DFT-PBEsol run on NbRu (No. 123) finished: DOS near E_F (about ±0.2 eV) = 1.154 states/eV per atom, ⟨v_F⟩ = 4.680 10⁵ m/s
HSE06@PBE run on AlF4Tl (No. 140), (110)-plane biaxial strain: +0.75% finished: calculated bandgap energy = 5.30 eV
PET-OMAD-S (machine-learned potential) run on α-PbO2-type SnO2 (Pbcn) finished: volume = 11.9 A^3/atom; vs experimental value: SnO2 (P42/mnm): volume 11.92 Å³/atom (diffraction)
AM05 run on Ag2CuNi3Sn2 (No. 25) (remark: doubtful: it includes the strain energy of another functional's geometry) finished: formation enthalpy = -0.04 eV per atom
DFT-PBE run on AgBiO2 (No. 26) finished: volume = 16.8 A^3/atom
DFT-PBE run on MgCu3O4 (P-43m), at 8 GPa finished: unit cell dimension a = 4.478 Å, theoretical density = 5.159 g/cm3, mean NN distance = 1.938 Å, shortest center-to-vertex distance in the O coordination polyhedron = 1.936 Å, longest center-to-vertex distance in the O coordination polyhedron = 1.947 Å, (V − V_0)/V_0 = -5.307 %
DFT-PBEsol run on HfSe2 (I-42d) (remark: doubtful: it relaxed to a cell whose proportions differ from the given one's by over 8%) finished: C33 = 29.88 GPa, C44 = 11.45 GPa, isotropic Poisson ratio (VRH) = 0.274, polycrystalline longitudinal sound velocity = 2.056 km s⁻¹, S-wave velocity of the polycrystalline material = 1.147 km s⁻¹, Debye characteristic temperature from elastic data = 121.1 K
DFT-r2SCAN run on Ge2HfSi2Ti2Zr (No. 6), (100)-plane biaxial strain: -1% finished: volume = 16.4 A^3/atom
PBEsol+D3(BJ) run on SC16 AsGa finished: B_0 = 74 GPa; vs experimental value: AsGa (cubic, F-43m): bulk modulus 75 GPa
PBE+D3(BJ) run on SSeW (No. 164) finished: Hill shear modulus = 46.47 GPa, Hill-averaged Young's modulus = 111.3 GPa, C11 = 226.0 GPa, C12 = 44.00 GPa, C13 = 11.79 GPa
DFT-PBE run on Ge2Ni3PdSi2 (No. 6) finished: volume = 13.8 A^3/atom
GFN1-xTB (tight binding) run on Al4As2PSb (No. 156) (remark: without LO-TO splitting) finished: highest optical phonon frequency at Γ = 413 cm⁻¹
HSE06@PBE run on GeSeSnTe, 2D slab (remark: doubtful) finished: ionization potential = 4.87 eV
WC run on HfMo2TiW2 (No. 44), (001) biaxial strain, ε_∥ = +2%, ε_⊥ = 0 finished: calculated bandgap energy = 0.00 eV
MACE-MPA-0 (machine-learned potential) run on N5Nb4Ta (No. 38) finished: B_0 = 406 GPa
DFT-PBEsol run on M'-type LuO4Ta finished: hole conductivity effective mass (directional harmonic mean) = 1.915 m₀
DFT-PBEsol run on Mn3PtTe4 (C2/m), no spin finished: unit cell dimension a = 12.40 Å, b-axis lattice constant = 4.084 Å, lattice parameter c = 7.082 Å, theoretical density = 9.856 g/cm3, mean NN distance = 2.498 Å
DFT (LDA) run on Hf2IrNbO8 (No. 35), -1.2% [100] uniaxial strain finished: volume = 11.5 A^3/atom
DFT-PBEsol run on ZnO (P42/mnm), +3% biaxial strain in the (001) plane (remark: without LO-TO splitting) finished: highest optical phonon frequency at Γ = 567 cm⁻¹; vs experimental value: unstrained ZnO (P63mc): highest zone-centre phonon 551.7 cm⁻¹ (single crystal, 10 K, inelastic neutron scattering)
DFT-PBEsol run on In7P (No. 187) (remark: doubtful) finished: DOS near E_F (about ±0.2 eV) = 0.501 states/eV per atom
DFT-PBEsol run on SSe2Sn4Te (No. 47) (remark: without LO-TO splitting) finished: highest optical phonon frequency at Γ = 166 cm⁻¹
DFT-PBEsol run on As2Cr2I2V (No. 12), +1.6% [001] uniaxial strain finished: unit cell dimension a = 13.46 Å, b-axis lattice constant = 3.786 Å, lattice parameter c = 6.887 Å, theoretical density = 5.862 g/cm3, mean NN distance = 2.547 Å, shortest center-to-vertex distance in the As coordination polyhedron = 2.441 Å
GFN1-xTB (tight binding) run on Al2PAs (P-4m2), on the lattice of Ga2PAs finished: frequency of the lowest Γ-point optical mode (negative values denote imaginary frequencies) = 100.8 cm⁻¹
DFT-PBE run on Mg3O4Zn (No. 44), ε = +2% along [100], all other strain components zero finished: calculated E_g^dir = 2.632 eV